With DFT-PBEsol, we obtain for Al2 B2 Ba1 O7 (R32) a volume of 14 Å³ per atom. Calculations on TaZnGaAl (I-4m2) with HISS yield a volume of 15 Å³ per atom. With rev-vdW-DF2, we obtain for O1 Sb2 Sr4 (I4mm) a volume of 30 Å³ per atom. Calculations on Sb1 Sc2 Te1 (R-3m) with rSCAN yield a volume of 26 Å³ per atom. Calculations on B1 Se1 (R-3m) (biaxial ε_∥ = +0.8%, (0001) plane) with rev-vdW-DF2 yield a volume of 16 Å³ per atom. Calculations on Al4 Ga1 Zn1 (P4/mmm) with DFT (r2SCAN) yield a volume of 16 Å³ per atom. Calculations on Al3 Co1 Cu1 Ir1 (P4mm) with DFT (r2SCAN) yield a volume of 13 Å³ per atom. Calculations on HfCu3S4 (P-43m) with hybrid DFT (HSE06) yield a volume of 22 Å³ per atom. Calculations on As6 Ga4 In3 Sb1 (Cm) with DFT-PBEsol yield a volume of 26 Å³ per atom. Calculations on Br2 Cd1 Cl2 Rb2 (I4/mmm) with SOGGA yield a volume of 32 Å³ per atom. With HISS, we obtain for As2 Au1 In3 Te2 (P-4m2) (pressurized to 2 GPa) a volume of 29 Å³ per atom. Calculations on Au2 Ca1 Se2 (P-3m1) with MACE-MPA-0 (machine-learned potential) yield a volume of 25 Å³ per atom. Calculations on In1 Ni1 Si2 Y1 (I-4m2) with LAK yield a volume of 18 Å³ per atom. Calculations on Ag1 H6 Rb2 Rh1 (P-3m1) with DFT (r2SCAN) yield a volume of 16 Å³ per atom. With DFT (r2SCAN), we obtain for Cd1 Mg1 S5 Zn3 (R3m) (biaxial ε_∥ = +1%, (0001) plane) a volume of 22 Å³ per atom. With PBE0, we obtain for Cd1 H6 Ru1 Sr1 (R3m) a volume of 11 Å³ per atom. With DFT-PBEsol, we obtain for Au8 Hf1 W1 (Cmmm) a volume of 17 Å³ per atom. With mBEEF, we obtain for B1 Ni1 (P63/mmc) a volume of 8 Å³ per atom. In the lab, B1 Ni1 (Cmcm) shows a volume of 8.02 Å³/atom (diffraction). With PBEsol+U, we obtain for Sr2NbSnO6 (I4/m) a volume of 14 Å³ per atom. Calculations on Mo4 Nb1 Ti1 (P3m1) with DFT-PBEsol yield a volume of 16 Å³ per atom. Calculations on Hg1 Mg1 Te3 Zn1 (Pmm2) with DFT (r2SCAN) yield a volume of 32 Å³ per atom. With hybrid DFT (HSE06), we obtain for NiAs-type CrSe (remark: not the ground state) a volume of 19 Å³ per atom. Experiment gives it a volume of 17.69 Å³/atom (diffraction). Calculations on Al3 Ga4 In1 N8 (R3m) with DFT (r2SCAN) yield a volume of 12 Å³ per atom. Calculations on Mg5 S3 Se2 (Cm) (biaxial ε_∥ = -1.2%, (001) plane) with DFT (r2SCAN) yield a volume of 24 Å³ per atom. Calculations on Al1 F6 La1 (Fm-3m) with r²SCAN+D3(BJ) yield a volume of 18 Å³ per atom. Calculations on Ca1 Cl2 (Fm-3m) with DFT (r2SCAN) yield a volume of 25 Å³ per atom. Measurements on Ca1 Cl2 (Pnnm) find a volume of 28.09 Å³/atom (diffraction). Calculations on A15 V3Au with SG4 yield a volume of 14 Å³ per atom. In the lab, V3Au (Pm-3m) shows a volume of 15.57 Å³/atom (diffraction). Calculations on Ag1 Au1 Sc2 (Fm-3m) with DFT (r2SCAN) yield a volume of 20 Å³ per atom. Calculations on InGa3Sb2As2 (Pm) with hybrid DFT (HSE06) yield a volume of 27 Å³ per atom. With MS-B86bl, we obtain for B1 Pd2 (I4/mcm) a volume of 12 Å³ per atom. Experiment gives B1 Pd2 (Pnnm) a volume of 12.47 Å³/atom (diffraction). With r²SCAN+rVV10, we obtain for C1 Co1 N2 (P63/mmc) a volume of 9 Å³ per atom. Calculations on Al4 Ga1 In3 La2 (Amm2) with MACE-MPA-0 (machine-learned potential) yield a volume of 24 Å³ per atom.